{"compound": "GeO2", "space_group": "P-3m1", "measured": "GeO2 (P3121): formation enthalpy = -550 kJ/mol (298 K, thermochemical tables)", "method": "MACE-MPA-0 (machine-learned potential)", "remark": "doubtful: it includes the strain energy of another functional's geometry", "enthalpy of formation [eV atom⁻¹]": -1.66}
{"compound": "hexagonal AlN₂Sc", "space_group": "P6̄m2", "method": "RPBE", "mean atomic volume [Å³ per atom]": 12.0}
{"compound": "orthorhombic C₂Fe₂Y", "space_group": "Fddd", "method": "GGA-PBE", "net spin moment [Bohr magnetons per atom]": 0.00}
{"compound": "orthorhombic Cd₄O₆PbSr", "space_group": "Cmmm", "method": "r2SCAN+rVV10", "conduction-band effective mass [mₑ]": 0.26}
{"compound": "monoclinic vanadium dioxide (VO₂)", "space_group": "P2₁/c", "method": "GGA-PBE", "DOS near EF (about ±0.4 eV) [states/eV per atom]": 0.420, "spin polarization P close to the Fermi level [%]": 96.71, "maximum site-projected spin moment [μB]": 1.037}
{"compound": "cubic tin disulfide (SnS₂)", "space_group": "Fd3̄m", "method": "GGA-PBE", "conduction-band effective mass [mₑ]": 0.41}
{"compound": "BaSrHfZrO6", "space_group": "Pmmm", "system": "+0.5% uniaxial strain along [001]", "method": "B3LYP", "calculated band gap [eV]": 5.32}
{"compound": "hexagonal AgK₅Se₃", "space_group": "P6̄2m", "method": "GGA-PBEsol", "mean atomic volume [Å³ per atom]": 35.7}
{"compound": "ReS₂Se₂V", "system": "atomically thin sheet, in-plane uniaxial ε = +0.5%, ⊥ shortest lattice translation", "method": "PW91", "calculated band gap [eV]": 1.01}
{"compound": "trigonal CdHgTe₂", "space_group": "P3m1", "method": "PET-OMAD-S (machine-learned potential)", "mean atomic volume [Å³ per atom]": 34.4}
{"compound": "orthorhombic Co₂RuSi₃V₃", "space_group": "Imm2", "system": "(001) in-plane biaxial strain of +1.2%", "method": "GGA-PBEsol", "mean atomic volume [Å³ per atom]": 14.0}
{"compound": "Pb3STe2", "space_group": "I4/mmm", "system": "+1.2% uniaxial strain along [001]", "method": "HSE06@PBE", "calculated direct band gap [eV]": 0.430}